Simulation summary

Experimentally, PbS (Fm-3m) has a volume of 25.98 Å³/atom (200 K, diffraction). PbS (space group Pm-3m) was studied in DFT-r2SCAN, where its volume equals 24.1 Å³ per atom.

Within PBEsol+DMFT, Fe2NbSr3S9 (space group P-3m1) is found to have a largest lasting moment of a d shell in the paramagnet of 2.727 μB and a largest instantaneous moment of a d shell of 2.946 μB.

InPd4Au (space group Cmmm) was studied in HLE17, where its calculated band gap equals 0.00 eV.

Within N12, C7H8O (space group P2_1) (remark: doubtful) is found to have a hole mass (harmonic mean over directions) of 2.432 m_e.

Within DFT-PBEsol, HfTi5Sn4 (space group P4/m) is found to have a density of states within about 0.2 eV of the Fermi level of 0.918 states/eV per atom.

MnCrV2 (space group P4/mmm) was studied in DFT-r2SCAN, where its volume equals 11.9 Å³ per atom.

Within DFT-HSE06, SnMg3Se2Te2 (space group R3m) (+2.4% biaxial strain parallel to (11-20), zero out-of-plane strain) is found to have a calculated band gap of 0.85 eV.

Within DFT-r2SCAN, CoCuCsS2 (space group I-4m2) is found to have a net moment of 0.60 μB per atom.